First-principles data

Q: What does DFT-HSE06 give for BiTeCl (P63mc)?
A: The calculated Eg^dir is 1.87 eV.
In the lab, BiTeCl (P63mc) shows a band gap of 0.7 eV (polar hexagonal layered, optical spectroscopy).

Task: estimate the a learned potential, in random cells that it relaxed and DFT didn't result for orthorhombic MnZn2As2 (Pmmn, No. 59) (pair: Mn Zn).
Answer: energy of atomic ordering from a machine-learning force field (MLFF) -6 meV per atom